DFT results

Ag2PbGeO4 (P-3m1); LDA; N(E) within ~0.2 eV of EF: 0.372 states/eV per atom; G_VRH: 24.83 GPa; Young's modulus (Voigt–Reuss–Hill average): 69.20 GPa; single-crystal elastic constant C11: 125.2 GPa; single-crystal elastic constant C12: 60.44 GPa; single-crystal elastic constant C13: 107.0 GPa
Ti (P6/mmm); GFN1-xTB (tight binding); volume: 18.3 Å³ per atom [lab value: Ti (P63/mmc): volume 17.66 Å³/atom (diffraction)]
ordered Hg0.5Zn0.5S0.5Se0.5 (R3m), pressurized to 4 GPa; PBE; softest optical mode frequency at q = 0 (negative if unstable): 22.02 cm^-1
aluminium antimonide (F-43m); PBE (remark: doubtful); static dielectric constant: 13.5 [lab value: static permittivity 11 (zincblende)]